Computed values

orthorhombic calcium thorium germanide (CaThGe3) (Cmcm), (010) surface plane; r²SCAN; surface energy γ: 0.50 J m⁻²
Ac2Pt (Pnma); r²SCAN; volumetric mass density: 9.10 g/cm³; crystal binding energy relative to isolated atoms: 5.11 eV atom⁻¹; total density of states (TDOS) at EF: 0.72 per eV per atom
magnesium-doped GaN with a dopant concentration of 10^15.2 cm⁻³, annealed at 850 °C after growth at 950 °C, an anion share of 1 and a hydrogen partial pressure of 10^0 bar; VASP (PBEsol with hybrid band edges) (remark: hydrogen from H2 or its compound with the anion, whichever gives it the lower chemical potential); acceptor ionization energy: 0.529 eV
monoclinic actinium copper selenide (AcCuSe2) (P21/c), interstitial H atom (H_{i}); the study of a defect (r²SCAN, against HSE06's band edges); defect formation energy for a midgap Fermi level, minimized over the allowed atomic chemical potentials: 1.45 eV; formation energy of H_i⁺ at the VBM relative to H2 gas: 0.78 eV
S in Al28Ga20N48; HSE (32% exact exchange); energy of formation from the unstrained binaries: 11 meV per cation
hexagonal cesium tantalum tin antimonide (CsTa3SnSb4) (P6/mmm), (0001) surface plane; r²SCAN+rVV10; surface energy γ: 0.25 J m⁻²
cubic intermetallic AcRh(100) slab (Fm-3m); r²SCAN+rVV10; WF: 3.35 eV
orthorhombic actinium platinum germanide (AcPt2Ge) (Cmcm); r²SCAN; calculated VBM–CBM gap: 0.00 eV
CsRbCo2O4 (I-4), neutral O vacancy, O-rich; r²SCAN+U; E_f: 2.20 eV
tetragonal praseodymium iron silicide (PrFeSi3) (I4mm), (101) surface plane; r²SCAN; surface energy γ: 1.47 J m⁻²
A15 Mo3Al; PBE; average volume per atom: 15.3 Å^3/atom
alpha-rhodium(III) oxide, interstitial H atom (H_{i}); the study of a defect (r²SCAN, against HSE06's band edges); defect formation energy for a midgap Fermi level, minimized over the allowed atomic chemical potentials: 1.95 eV; formation energy of H_i⁺ at the VBM: 0.27 eV
GaAs:Ge ([Ge] = 1×10¹⁴ cm⁻³, ε = +0.3%); effective-mass theory with HSE06 parameters and dopant level; binding energy Eb: 29.2 meV; √⟨r²⟩: 3.41 nm
Ca2SmNi2 (C2/m), (001) surface; RPBE; DFT-RPBE adsorption energy Ead of molecularly adsorbed N2: -0.59 eV
tetragonal vanadium chromium germanide (VCr4Ge3) (I4/mcm); LDA; formation energy per atom: -0.10 eV atom⁻¹
TiRe (B2) at rhenium richness 0.7; VASP (PBEsol); percentage of {100} facets: 82.7 %; Φ_avg: 3.46 eV; average surface stress: 0.729 N/m
1T-zirconium disulfide (P-3m1); rev-vdW-DF2; average volume per atom: 22.5 Å^3/atom
CoSi2 on Si, type A, 2/3 B in plane 2, doped to 3 × 10²⁰ cm⁻³; VASP (PBE); Schottky barrier height for electrons: 0.528 eV; EF depth into the slab bands: 0.00 eV; decimal logarithm of the specific contact resistivity ρc on the p-doped semiconductor: -9.12 Ω cm²
monoclinic Cl1 Cu3 I2 (C2/m); r²SCAN; average volume per atom: 26.1 Å^3/atom
Al2O3: α-Al2O3 with 1 N added and 3 O removed, in charge state +1, structure 3ea588; our DFT code (PBEsol); relative energy (starting structure = 0): 0.03 eV
CuAl2-type dichromium boride; PBE; volumetric mass density: 6.77 g/cm³; formation energy with respect to competing phases: -1 meV atom⁻¹; crystal binding energy relative to isolated atoms: 5.21 eV atom⁻¹; total density of states (TDOS) at EF: 0.88 per eV per atom [observed: density 6.53 g/cm³ (CuAl2 type, theoretical (X-ray) density)]
BaTeO3 (P21/m); vdW-DF3-opt2; average volume per atom: 18.4 Å^3/atom [observed: volume 18.76 Å³/atom (diffraction)]
tetragonal cesium cadmium hydride (Cs3CdH5) (I4/mcm); r²SCAN+rVV10; magnetic moment: 0.00 Bohr magnetons per atom
vacant four-coordinate lattice site next to Mg in Y2O3 at a chemical potential offset Δμ(O) = −4 eV; our DFT code (r²SCAN, Freysoldt); vertical trap depth of the first electron: 2.63 eV; BE: 1.30 eV
CN|Ge3|CN at +1% strain with 20×10¹² electrons per cm²; VASP (PBE, rigid bands); Stark-induced change in the band gap: -17 meV
rhombohedral potassium copper selenide (KCu3Se2) (R3m); r²SCAN; average volume per atom: 20.0 Å^3/atom
rhombohedral Ca3 F2 S2 (R-3m), Na at the Ca position (Na_{Ca}); r²SCAN, against HSE06's band edges; EC − ED: 4.26 eV; energy of the defect's acceptor level (E_VBM = 0): 0.69 eV; deepest defect level measured from the nearest band edge: 0.69 eV
PIBr4 (R-3m); r²SCAN+rVV10; magnetic moment: 0.00 Bohr magnetons per atom
monoclinic magnesium aluminum fluoride (MgAlF5) (C2/c); r²SCAN; volumetric mass density: 3.11 g/cm³; formation energy with respect to competing phases: 46 meV atom⁻¹; crystal binding energy relative to isolated atoms: 5.19 eV atom⁻¹
cubic Os1 S1 Te1 (P213); r²SCAN+rVV10; average volume per atom: 18.3 Å^3/atom
Ir(111)-supported Pt3Au with an applied strain of +1.5% at 120 °C; our DFT code (PBE); E_exch with layer 2 (minimum): 0.79 eV; temperature at which desorption occurs: 401 K; adsorbed CO coverage: 0.49 ML
hexagonal lead thorium bromide (PbThBr6) (P-6); HSE06; calculated lowest direct bandgap: 4.14 eV